CH3Br [P21/c], cell parameters taken from CH3Cl
functional: SOGGA11
calculated VBM–CBM gap: 4.84 eV

YGa3 [Pm-3m], -1% biaxial strain in the (001) plane
functional: GGA-PBEsol
calculated VBM–CBM gap: 0.00 eV

manganese tetraboride (MnB4) [Pnnm], +1% isotropic strain within the (100) plane
functional: GGA-PBEsol
calculated VBM–CBM gap: 0.00 eV

Co6NiPd [Pm], Pm order with 56% unlike pairs
functional: HSE
calculated VBM–CBM gap: 0.00 eV

Ba2CoAuN [P4/mmm], +1% isotropic strain within the (001) plane
functional: LDA
calculated VBM–CBM gap: 0.00 eV

Zr10PdPt [C2/m]
functional: HSE
calculated VBM–CBM gap: 0.00 eV

HfSn2 [P6422]
functional: GGA-PBEsol
calculated VBM–CBM gap: 0.00 eV

strontium yttrium niobate (Sr2YNbO6) [P21/c], under 8 GPa pressure
functional: LDA
calculated VBM–CBM gap: 3.34 eV
measured: Sr2YNbO6 (P21/c) at ambient pressure: band gap = 3.9 eV (powder, diffuse reflectance)

ordered GeSe0.25Te0.75 [Pmc21], +3% isotropic strain within the (001) plane
functional: HSE
calculated VBM–CBM gap: 0.86 eV

Tl2SCl4Br2 [I4/mmm]
functional: HSE
calculated VBM–CBM gap: 2.53 eV

La4FeCuCo2Ge8 [Cm], under 2.5 GPa pressure
functional: HSEsol+SOC
calculated VBM–CBM gap: 0.00 eV

Hf3Ga3Al2 [Pmmm]
functional: HSEsol
calculated VBM–CBM gap: 0.00 eV

Mg3Y4Co2 [P2/m], -0.75% uniaxial strain along [100]
functional: PBEsol+DMFT
calculated VBM–CBM gap: 0.00 eV

NaAu2PO4 [I-42m]
functional: HSE
remark: doubtful
calculated VBM–CBM gap: 0.22 eV

Ge3Sn8C [P3m1]
functional: MS2
calculated VBM–CBM gap: 0.00 eV

MnCo4Pt [P2/m], +1.5% strain applied along the [100] axis
functional: PBEsol+DMFT
calculated VBM–CBM gap: 0.00 eV

CsCl-type TiRu, -1.5% strain applied along the [111] axis
functional: r²SCAN
calculated VBM–CBM gap: 0.00 eV
measured: unstrained TiRu (B2, Pm-3m): band gap = 0 eV (a metal, no gap)

C6H12N2PdS4 [P-1], under 6 GPa pressure
functional: rev-vdW-DF2
calculated VBM–CBM gap: 1.89 eV

ordered Sc0.125Al0.75Ga0.125N [P3m1], +1.2% strain applied along the [0001] axis
functional: DD-RSH-CAM
calculated VBM–CBM gap: 4.71 eV

RbLiH2Br2Cl2 [C2], C2 order with 44% unlike pairs
functional: r²SCAN
calculated VBM–CBM gap: 5.03 eV

Ba3Sr2CaPd3Ag3 [C2]
functional: LDA
calculated VBM–CBM gap: 0.00 eV

Ca4Ni4Al [C2/m], +1.5% biaxial strain in the (010) plane
functional: HISS
calculated VBM–CBM gap: 0.00 eV

disilver dimolybdate (Ag2Mo2O7) [P-1], under biaxial strain of +2% in the (100) plane, other dimensions fixed
functional: GW (G0W0@r2SCAN)
calculated VBM–CBM gap: 3.87 eV
measured: unstrained Ag2Mo2O7 (P-1): band gap = 2.63 eV (diffuse reflectance)

TaW3Cu2 [Cmmm], under uniaxial strain of +3% in the [010] direction, other dimensions fixed
functional: HSE
calculated VBM–CBM gap: 0.00 eV